DFT results

intermetallic Pt4Pd in C2/m, monoclinic, (100) facet, 4.0 Å film / PBEsol / work function 5.73 eV
barium yttrium arsenide BaYAs in I4/mmm, tetragonal / PET-OMat-S (machine-learned potential) / cell volume per atom 29.2 A^3/atom
GaAlNAs in R3m, (11-20) surface, 7.1 Å film / PBEsol / mean nearest-neighbor separation 2.010 Å / film thickness (nucleus to nucleus) 6.616 Å / shortest interatomic distance 1.821 Å
Na4PdPtAs4 in C2/m / MACE-MPA-0 (machine-learned potential) / cell volume per atom 22.8 A^3/atom
C5GeSi3Sn in C2221, orthorhombic / r2SCAN / mass density 4.775 g/cm3 / mean nearest-neighbor separation 1.930 Å / length of lattice vector a 4.526 Å / lattice parameter b 22.79 Å / lattice parameter c 4.526 Å / mean separation ⟨d⟩ between silicon and its 4 closest neighbors 1.909 Å
Hf2S3Se5Sn2 in Pm, monoclinic, Te on the Se site (site 2 of 5), 1 in 10 / PBE+D3(BJ) (remark: doubtful) / substitution energy E_sub 0.58 eV
reidite-type hafnium orthosilicate, (001) facet, 5.3 Å film / PBE / IP 7.38 eV
GaIn2PAs2 in I-4m2, (100) surface, 6.3 Å film / PBE / conduction band minimum below the vacuum level 4.49 eV
Sr2HfRuO6 in I4/m, neutral O vacancy (6-fold site), 30-atom cell / PBEsol / electron spin polarization in an energy window around E_F -67.14 %
ordered Mg0.6Zn0.4O in Immm, orthorhombic, (001) facet, 7.5 Å film / PBE+D3(BJ) / conduction band minimum below the vacuum level 3.10 eV
SnGeSeTe in R3m, (010) surface, 8.4 Å film / PW91 / IP 4.75 eV
BiSbTe3 in P2/m, monoclinic, 2D sheet, 2 layers / PBE+D3 / IP 4.81 eV
Pb5SnSe6 in P2/m, In substituting for Pb (site 3 of 3), 1 in 10 / LDA / substitution energy E_sub 0.32 eV
ytterbium carbide YbC6 in P63/mmc, hexagonal / PBEsol (remark: doubtful) / DOS near E_F (about ±0.4 eV) 0.335 states/eV per atom
AsBi2SbSeTe5 in Pm, monoclinic / PBE+D3(BJ) / cell volume per atom 30.5 A^3/atom
CoCuGeSi in Pmn21, orthorhombic, (010) facet, 11.3 Å film / PBE / surface energy per unit area 1.40 J/m^2
rock-salt YAs in Fm-3m / rSCAN / DOS near E_F (about ±0.4 eV) 0.078 states/eV per atom
hafnium zirconium titanium nitride HfZr2TiN4 in P2/m, monoclinic, neutral vacant N site (next to 1 Hf, 2 Ti and 3 Zr), 32-atom cell / PBEsol / DOS near E_F (about ±0.4 eV) 0.357 states/eV per atom
HfPtS2Se2 in Imm2, orthorhombic, (110) facet, 5.3 Å film / BLYP / conduction band minimum below the vacuum level 5.05 eV
intermetallic RuNiCu in I4mm, tetragonal, (110) facet, 7.3 Å film / r2SCAN (remark: doubtful: it includes the strain energy of another functional's geometry) / surface energy per unit area 2.26 J/m^2
GeNiPtSi in Pmc21, orthorhombic / MACE-MPA-0 (machine-learned potential) / cell volume per atom 14.5 A^3/atom
ordered Sc0.5In0.5N in C2/m, monoclinic, (100) facet, 6.9 Å film / PBEsol / IP 4.13 eV
As2Ga3Sb in P3m1, trigonal, (11-20) facet, 8.3 Å film / PBEsol / conduction band minimum below the vacuum level 4.03 eV
rock-salt lead(II) selenide, (110) facet, 11.0 Å film / HSE06 / calculated band-gap energy 0.54 eV [experimental value: bulk PbSe (cubic, Fm-3m): band gap = 0.27 eV (300 K)]
intermetallic CoAgCu2 in P4/mmm, tetragonal / EAM (force field) (remark: without LO-TO splitting) / highest-frequency Γ mode without LO–TO splitting 255 cm⁻¹
defect chalcopyrite zinc indium selenide, neutral vacant Zn site, under -1% of biaxial strain in the (001) plane, 35-atom cell / r2SCAN (remark: doubtful) / total spin magnetic moment of the cell 2 μB
h-gallium(II) telluride / r²SCAN+D3(BJ) / calculated band-gap energy 0.27 eV [experimental value: GaTe (P63/mmc): smallest direct gap = 1.45 eV (film, optical transmission)]
B20-type manganese monogermanide, (001) facet, 9.2 Å film / LDA / mean nearest-neighbor separation 2.365 Å / film thickness (nucleus to nucleus) 7.836 Å / shortest interatomic distance 2.331 Å
silicon dioxide in I41/amd, tetragonal, Ge on the Si site, 1 in 10 / PBEsol / length of lattice vector a 3.539 Å / lattice parameter c 8.562 Å / mean dopant-site bond length (CN = 6) 1.867 Å / relative variation of the volume per atom 2.047 %
strontium copper nitride SrCu2N2 in P2/m, monoclinic / MACE-MPA-0 (machine-learned potential) / cell volume per atom 14.7 A^3/atom
AuCu3-type In3Sc / PBEsol / calculated band-gap energy 0.00 eV
WMoS2Se2 in Pm, sheet, 2 layers / PBE+D3(BJ) / calculated band-gap energy 1.19 eV [experimental value: WMoS2Se2 (alloy, P63/mmc): optical gap = 1.74 eV (nanostructure, UV-Vis absorbance)]